Task: estimate the MACE-MPA-0+D3(BJ) (machine-learned potential) result for 1T-hafnium diselenide (ε_biax = -3% in the (0001) plane).
Answer: average volume per atom 22.7 Å^3/atom

Q: What does GFN1-xTB (tight binding) give for rhombohedral SnSiGe2 [#160]?
A: The average volume per atom is 25.3 Å^3/atom.

In the lab, CoSi2 (Fm-3m) shows a volume of 12.87 Å³/atom (diffraction).
Q: What does GGA-PBEsol give for fluorite-type CoSi2 [Fm-3m]?
A: The average volume per atom is 12.5 Å^3/atom.

Task: estimate the SevenNet-l3i5 (machine-learned potential) result for monoclinic AlGaIn3As5 [#8].
Answer: formation energy -0.31 eV atom⁻¹

Task: estimate the PBE+U result for rhombohedral Fe2BiTiO6 [#146] (remark: not the ground state).
Answer: magnetization M 0.90 Bohr magnetons per atom

Task: estimate the PET-OMAD-S (machine-learned potential) result for YScInN3 [Imm2] (-1.6% biaxial strain in the (001) plane).
Answer: average volume per atom 12.4 Å^3/atom

Task: estimate the GGA-PBEsol result for monoclinic Pd3As2Se2 [#12].
Answer: mean density of states in a window of roughly ±0.4 eV centred on E_F 0.390 states/eV per atom

Q: What does vdW-DF-C09 give for tetragonal InCuPb2 [#123]?
A: The calculated VBM–CBM gap is 0.00 eV.

As measured, Co (Fm-3m) has a C12 of 160 GPa (298 K) and a C44 of 92 GPa (298 K). As measured, Co (cubic close-packed (fcc), nanocrystalline, Fm-3m) has an ordered moment of 1.8 μB (film, 21.6 nm, for Co, 300 K, SQUID magnetometry).
Task: estimate the GGA-PBEsol result for fcc cobalt.
Answer: c12 198.2 GPa, c44 167.2 GPa and largest on-site spin moment 1.704 Bohr magnetons

Q: What does GGA-PBEsol give for B3Al5N8 [Pm]?
A: The mass density is 3.341 g/cm^3, the average nearest-neighbor distance is 1.688 angstrom, the unit-cell parameter a is 5.087 angstrom, the lattice parameter b is 2.907 angstrom, the unit-cell parameter c is 9.392 angstrom and the lattice parameter β (conventional cell) is 90.20 deg.

Q: What does r²SCAN give for trigonal AlCuNi [#156]?
A: The electronic DOS g(E_F) is 0.479 states/eV per atom and the ⟨v_F⟩ is 5.454 10⁵ m/s.

Q: What does GFN1-xTB (tight binding) give for monoclinic PbSi5C6 [#8]?
A: The softest optical mode frequency at q = 0 (negative if unstable) is 102.1 cm^-1.

Task: estimate the GGA-PBEsol result for tetragonal CuRhTi2 [#123].
Answer: formation energy -0.41 eV atom⁻¹

Q: What does DFT-LDA give for TiSi2O6 [C2] (-1.5% biaxial strain in the (001) plane)?
A: The calculated lowest direct band-gap energy E_dir is 4.485 eV.

Q: What does SCAN give for cubic OsCdSr2O6 [#225]?
A: The magnetization M is 0.20 Bohr magnetons per atom.

Task: estimate the WC result for rhombohedral GeSi9 [#160].
Answer: average volume per atom 20.6 Å^3/atom

Task: estimate the B3LYP result for monoclinic HgCd4Mg3Se8 [#6] (ε_biax = -2% in the (010) plane).
Answer: calculated lowest direct band-gap energy E_dir 2.256 eV

Q: What does GW (G0W0@PBEsol) give for trigonal Ga3InSe2S2 [#156] (at p = 4 GPa)?
A: The calculated VBM–CBM gap is 1.63 eV.

Q: What does GGA-PBEsol give for Sn4Ge3Si5 [Cm] (+1% biaxial strain in the (100) plane)?
A: The strain energy per atom is 1.591 meV per atom and the mean in-plane stress σ_∥ (positive = tensile) is 1.000 GPa.

Task: estimate the HSE result for a free-standing 2D crystal of ZnCaCl4.
Answer: conduction band minimum below the vacuum level 3.04 eV

Task: estimate the GGA-PBE result for monoclinic TiZrPbSrO6 [#6].
Answer: average volume per atom 13.9 Å^3/atom

Measurements on unstrained LiF (rock salt, Fm-3m) find a band gap of 13.7 eV (mostly low-temperature values).
Task: estimate the PBE0@PBE result for wurtzite LiF [P63mc] (+2% biaxial strain in the (0001) plane, other dimensions held).
Answer: calculated VBM–CBM gap 10.39 eV

Q: What does PBE+SOC give for tetragonal GaAlSc2N4 [#123] (remark: doubtful: the gap is so narrow that the bands may be crossed or inverted)?
A: The calculated VBM–CBM gap is 0.13 eV.

Q: What does Stillinger-Weber (force field) give for rhombohedral HgCd4Te5 [#160] (ε_biax = +1.6% in the (0001) plane)?
A: The average volume per atom is 34.6 Å^3/atom.

Q: What does GGA-PBE give for a sheet of WS2 (-1% biaxial strain in its plane)?
A: The softest optical mode frequency at q = 0 (negative if unstable) is 289.3 cm^-1.

Q: What does GGA-PBEsol give for cubic MoNb [#221] (remark: without LO-TO splitting)?
A: The maximum zone-center phonon frequency (no LO-TO splitting) is 257 cm^-1.

Task: estimate the GGA-PBEsol result for orthorhombic TaNbGe2 [#25].
Answer: mean density of states in a window of roughly ±0.2 eV centred on E_F 0.376 states/eV per atom and ⟨v_F⟩ 6.302 10⁵ m/s

Task: estimate the GFN1-xTB (tight binding) result for wurtzite SiGe [#186].
Answer: structural energy difference relative to the P3m1 form 11.17 meV per atom

Q: What does HSE06@PBE give for GeF2 [P212121] (+3% uniaxial strain along [001])?
A: The calculated lowest direct band-gap energy E_dir is 5.571 eV.

Q: What does PBE0 give for rhombohedral Nb2LiNaO6 [#146] (sheared by +0.75% between the [0001] and [11-20] axes)?
A: The calculated lowest direct band-gap energy E_dir is 5.341 eV.

Task: estimate the GGA-PBEsol result for tetragonal TiHfPb2O6 [#107] (at p = 5 GPa).
Answer: harmonic mean of the directional hole effective masses 0.468 mₑ

Task: estimate the EAM (force field) result for WCu5 [P6322].
Answer: average volume per atom 12.5 Å^3/atom